Calculated properties

According to PET-MAD-S 1.6 (machine-learned potential), Ta₂W₂CN₃ (P4/mmm, no. 123) (under 8 GPa) has an atomic volume of 10.2 Å³ per atom. According to PET-MAD-S 1.6 (machine-learned potential), CsAgO (I4/mmm) (+2% biaxial strain in the (001) plane, other dimensions held) has a lowest Γ-point phonon frequency excluding acoustic modes (imaginary reported as negative) of 37.08 cm-1. According to PBE+D3(BJ), LiAsO3 (R3m) (remark: doubtful) has a static dielectric constant of 7.5. According to PW91, Sc₂Ni₂N₃Br₃ (P-6m2, no. 187) (at the lattice parameters of Sc₂Ni₂N₃Cl₃) has an average DOS within approximately ±0.2 eV of the Fermi level of 0.303 states/eV per atom. At the LAK level, FeGa3 (P42/mnm) (+1.2% biaxial strain in the (001) plane) shows a calculated minimum direct band gap of 1.104 eV. According to rSCAN, hexagonal diamond (C) (+1% equibiaxial strain in (0001)) has a m_e* of 0.37 m₀. Experimentally, unstrained C (diamond, Fd-3m) has an electron mass of 0.386 m_e (single crystal, conductivity, time-resolved cyclotron resonance). According to LAK, Al₃As₂Sb (Cm, no. 8) has a harmonic average of the effective mass of holes over crystal directions of 0.264 m₀. According to PBE, Rb₂Pd₃Se₄ (Fddd, no. 70) has a length of lattice vector a of 6.473 Å, a cell length b of 11.34 Å, a unit-cell parameter c of 28.14 Å, a density of 5.187 g cm⁻³ and an average distance from each atom to its closest neighbor of 2.765 Å. In experiments on it, a = 11.075, b = 27.094, c = 6.355 Å (orthorhombic Fddd, layered kagome, powder XRD, on the paper's own axes). At the r2SCAN level, Bi₂O₃ (P-3m1, no. 164) shows an atomic volume of 15.4 Å³ per atom. In the lab, Bi2O3 (P-421c) shows a volume of 16.91 Å³/atom (diffraction). According to PBEsol, fluorite-type LaH₂ has an average DOS within approximately ±0.2 eV of the Fermi level of 0.318 states/eV per atom, a mean Fermi speed of 5.073 10⁵ m/s, a modulus of rigidity (Hill average) of 32.43 GPa, an E_Hill of 83.69 GPa, a C11 of 90.99 GPa and a C12 of 54.34 GPa. According to PBEsol, Ag₄CuNiSn₂ (Pm, no. 6) (-3.6% equibiaxial strain in (010)) has a length of lattice vector a of 4.776 Å, a cell length b of 4.739 Å, a unit-cell parameter c of 5.645 Å, a density of 10.28 g cm⁻³, an average distance from each atom to its closest neighbor of 2.717 Å and a shortest Sn–X distance (X in the first shell) of 2.705 Å. According to WC, Be₁₂Co (I4/mmm, no. 139) ((001) in-plane biaxial strain of -1.5%, no out-of-plane cell relaxation) has a calculated band gap E_g of 0.00 eV.